Computed values

zinc-blende CdTe (space group F-43m) by r2SCAN+rVV10 (remark: without LO-TO splitting) -> ω_max(Γ) 141 1/cm [observed: highest zone-centre phonon = 141 cm⁻¹ (Raman scattering)]
Sr2HfSnO6 (space group Fm-3m, No. 225) by PBEsol (remark: without LO-TO splitting) -> ω_max(Γ) 842 1/cm
TaNbCN (space group Pmm2, No. 25) by r2SCAN (remark: without LO-TO splitting) -> ω_max(Γ) 630 1/cm
Cu2InGaO4 (space group P-3m1, No. 164), +0.5% strain applied along the [0001] axis by MACE-MPA-0+D3(BJ) (machine-learned potential) (remark: without LO-TO splitting) -> ω_max(Γ) 670 1/cm
Ba2LaNbO6 (space group C2/m, No. 12) by PET-OMAD-S (machine-learned potential) (remark: without LO-TO splitting) -> ω_max(Γ) 725 1/cm
CrFeB8 (space group P2/m) by MACE-MPA-0 (machine-learned potential) (remark: without LO-TO splitting) -> ω_max(Γ) 839 1/cm
rorisite (CaFCl) (space group P4/nmm) by PBE (remark: without LO-TO splitting) -> ω_max(Γ) 327 1/cm
SnSiSSe3, two-dimensional structure, constrained to the SnGeSSe3 lattice by PET-OMat-S+D3(BJ) (machine-learned potential) (remark: without LO-TO splitting) -> ω_max(Γ) 409 1/cm
Ga3AlAs4 (space group P-4m2) by PBEsol (remark: without LO-TO splitting) -> ω_max(Γ) 376 1/cm
scheelite strontium tungstate (space group I4_1/a, No. 88), at 2 gigapascals by PBE (remark: without LO-TO splitting) -> ω_max(Γ) 906 1/cm [observed: SrWO4 (I41/a) at ambient pressure: highest zone-centre phonon = 921 cm⁻¹ (room-temperature Raman scattering)]
W3MoS8 (space group P-6m2, No. 187) by CHGNet 0.3.0+D3(BJ) (machine-learned potential) (remark: without LO-TO splitting) -> ω_max(Γ) 422 1/cm
BaCaZr2O6 (space group Amm2, No. 38) by SevenNet-l3i5 (machine-learned potential) (remark: without LO-TO splitting) -> ω_max(Γ) 738 1/cm
scandium tantalate (ScTaO4) (space group P2_1/c, No. 14) by PBEsol (remark: without LO-TO splitting) -> ω_max(Γ) 851 1/cm
rock-salt thorium mononitride by rVV10 (remark: without LO-TO splitting) -> ω_max(Γ) 346 1/cm
Ba2SnTiO6 (space group P4/mmm, No. 123), +1.5% (001) biaxial strain by rigid-ion Morse (force field) (remark: without LO-TO splitting) -> ω_max(Γ) 707 1/cm
FeSiAs (space group F-43m, No. 216) by LDA (remark: without LO-TO splitting) -> ω_max(Γ) 293 1/cm
CuO (space group F-43m) by r2SCAN (remark: without LO-TO splitting) -> ω_max(Γ) 319 1/cm [observed: CuO (monoclinic tenorite, C2/c): highest zone-centre phonon = 633.5 cm⁻¹ (powder, in situ Raman)]
lanthanum lutetium oxide (LaLuO3) (space group P3m1, No. 156) by PET-OMat-S (machine-learned potential) (remark: without LO-TO splitting) -> ω_max(Γ) 515 1/cm
alpha-lead(II) fluoride (space group Pnma, No. 62), under biaxial strain of +3.6% in the (001) plane, other dimensions fixed by PBEsol (remark: without LO-TO splitting) -> ω_max(Γ) 337 1/cm [observed: unstrained PbF2 (Fm-3m): highest zone-centre phonon = 257 cm⁻¹ (300 K, Raman scattering)]
WTiC (space group R3m, No. 160) by PET-MAD-S 1.6 (machine-learned potential) (remark: without LO-TO splitting) -> ω_max(Γ) 674 1/cm
titanium orthosilicate (TiSiO4) (space group F-43m, No. 216) by PBE (remark: without LO-TO splitting) -> ω_max(Γ) 1045 1/cm
ScLuO3 (space group P3m1, No. 156), +2.4% (0001) biaxial strain by PBEsol (remark: without LO-TO splitting) -> ω_max(Γ) 547 1/cm
In5PAs4 (space group R3m, No. 160) by PBEsol (remark: without LO-TO splitting) -> ω_max(Γ) 307 1/cm
CaMgSeTe (space group R3m) by revPBE+D3(BJ) (remark: without LO-TO splitting) -> ω_max(Γ) 277 1/cm